Simulation summary

According to WC, Na$_3$NbO$_8$ (I$\bar{4}$2m) has a theoretical direct band gap of 2.733 eV. According to MACE-MPA-0 (machine-learned potential), FeGeSi (Fmmm) has a G$_{Hill}$ of 53.55 GPa and a Hill-averaged Young's modulus of 137.6 GPa. According to SevenNet-0 (machine-learned potential), Ag3AsO3 (R3c) (-1% biaxial strain in the (0001) plane) has a volume per atom of 14.4 A^3/atom. At the r²SCAN level, Ge3SiO8 (Cmmm) (+1.5% biaxial strain in the (001) plane) shows an orientationally averaged effective hole mass (harmonic average) of 1.336 mₑ, an elastic strain energy of 5.001 meV atom⁻¹ and a half-trace of the in-plane stress tensor (compression negative) of 6.171 GPa. At the PBE level, FeNi (P$\bar{6}$m2) shows a net magnetic moment μ of 1.61 μB/atom. Experimentally, FeNi (alloy, Fm-3m) has a saturation moment per atom of 1.64 μB (magnetic induction). At the PBE+D3(BJ) level, niobium disulfide (P$\bar{3}$m1) (on the lattice of PtS2) shows a single-crystal elastic constant C13 of 107.1 GPa, a single-crystal elastic constant C33 of 180.9 GPa and a single-crystal elastic constant C44 of 85.38 GPa. At the WC level, FePtGe2 (P21) (-2.4% biaxial strain in the (001) plane) shows a net magnetic moment μ of 0.00 μB/atom. At the GW (G0W0@PBE) level, ScTaO4 (P-4m2) shows a theoretical bandgap energy of 3.83 eV.